| Crystal | Space group | System | measured | Functional | Remark | Result |
|---|---|---|---|---|---|---|
| TaW2Au | P4/nmm | (001) surface | - | the study of adsorption in HSE06 (starting from r2SCAN's structures) | - | DFT-HSE06 adsorption energy of atomic hydrogen -0.20 eV |
| trigonal Al₆Be₈Mg₃Ge₂N₁₆ | P3̄m1 | - | - | r²SCAN | - | formation energy per atom -1.03 eV per atom |
| (0001)-oriented rhombohedral HfCs₁₂SiTe₂F₁₆ surface | R3̄m | - | - | band alignment in G0W0 (on r2SCAN's bands) | about 0.9 eV less on a face of like energy; the crystal distorts in a learned potential | ionisation potential of the most stable crystal face from one-shot GW 4.96 eV; G0W0 electron affinity 0.08 eV |
| orthorhombic Ta₆Li₅Se₁₂ | Pnnm | - | - | r²SCAN | with most of the surface rearranged | elongation of the crystal's equilibrium form 1.01; equilibrium morphology flatness 1.82; Wulff area fraction of the main facet family 37 %; weighted surface energy γ̄ (Wulff shape) 0.75 J/m2; 5 nm particle formation energy -1.021 eV per atom; ECS sphericity 0.88 |
| tetragonal TlMg₂ThP₂N | P4/nmm | - | - | r2SCAN+rVV10 | - | magnetic moment per atom 0.00 μB per atom |
| MoZn3In8Sn4Sb15Se | Cm | - | - | r2SCAN+rVV10 | - | atomic volume 32.4 Å³/atom |
| (100)-oriented cubic ordered In₀.₂₅Al₀.₇₅P surface | P4̄3m | - | - | r²SCAN | - | surface energy γ 1.29 J/m2 |
| orthorhombic AuBiO₂ | Immm | - | - | r2SCANh | - | atomic volume 17.8 Å³/atom |
| cinnabar CdTe | P3₂21 | - | CdTe (F-43m): density = 5.85 g/cm³ (polycrystal, hot-pressed); CdTe (cubic, F-43m): band gap = 1.44 eV (direct) | HSE06+D3 | - | theoretical Eg (direct) 1.25 eV; calculated density 6.73 g/cc |
| tetragonal SnZn₂Se₄ | I4̄ | Agᵢ defect | - | r2SCAN+rVV10 | may include the filling of a band | Ag binding energy (one added atom) -1.00 eV |
| cubic AlCo | P2₁3 | - | - | r²SCAN | - | magnetic moment per atom 0.00 μB per atom |
| monoclinic GdSiSe₃ | P2₁/c | - | - | r²SCAN | the magnetic order is undecided | magnetic moment per atom 0.00 μB per atom |
| rhombohedral Ti₄Ga₂N₃ | R3̄m | - | - | r²SCAN | - | elastic shear modulus 109 GPa; elastic modulus 274 GPa |
| tetragonal Cu₂CaSiSe₄ | I4̄2m | - | - | HSE06 | - | theoretical bandgap energy 2.38 eV |
| MgZnZrSiN4 | Pc | - | - | r²SCAN | - | calculated density 4.55 g/cc; energy above the lowest-energy combination of other phases 102 meV per atom; E_coh 5.27 eV per atom |
| hexagonal W₂N | P6₃/mmc | - | W2N (cubic, Fm-3m): density = 17.7 g/cm³ | r²SCAN | - | calculated density 17.44 g/cc; energy above the lowest-energy combination of other phases 72 meV per atom; E_coh 7.16 eV per atom; D(EF) 0.53 per eV per atom |
| rhombohedral Mo₁₄V₁₄PoO₇₆ | R3 | - | - | HSE06 | - | theoretical bandgap energy 1.08 eV |
| LaGe3 | R-3m | - | - | r²SCAN | - | atomic volume 22.0 Å³/atom |
| cubic BiCs₃Te₃ | P2₁3 | - | - | the study of doping limits (r2SCAN+rVV10, against HSE06's band edges) | - | depth of the n-type pinning level below the bottom of the conduction band 0.14 eV |
| (112̄0)-oriented rhombohedral Ca₄Ga₆O₁₄ surface | R3m | - | - | r²SCAN | - | surface energy γ 1.06 J/m2 |
| SrPr2Lu2O7 | P21 | - | - | r²SCAN | - | m*e along the lightest axis 0.84 m_0; maximum directional electron effective mass 4.64 m_0; energy separation to the next conduction band at the CBM 0.49 eV; closest approach in energy of the next band to the lowest conduction band in the vicinity of the CBM 0.04 eV; splitting between the spin-up and spin-down conduction band minima 0.00 eV; effective hole mass mh* along the direction of smallest mass 1.13 m_0 |
| cubic Co₄MgY | F4̄3m | - | ordered moment = 1 μB (for Co, spontaneous magnetization per Co atom) | r²SCAN | - | maximum atomic magnetic moment μ_max 1.72 μ_B; magnetic polarization J 0.75 T; absolute DOS spin polarization at EF 65 %; energy of the lowest non-ferromagnetic order relative to the ferromagnetic state 63.6 meV per magnetic atom |
| monoclinic RuNa₇K₈C₁₆ | Pm | - | - | r2SCAN0 | - | maximum atomic magnetic moment μ_max 1.82 μ_B; magnetic polarization J 0.00 T; energy of the lowest non-ferromagnetic order relative to the ferromagnetic state -1 meV per magnetic atom |
| orthorhombic ZnSrO₂ | Pnma | gap: HSE06, wavelength: 589, thickness: 500 | - | r2SCAN with independent particles and HSE06's gap, at 589 nm | - | n at 589 nm (for ħω < direct Eg) 1.94; double refraction at 589 nm (if that is longer than the direct-gap wavelength) 0.038 |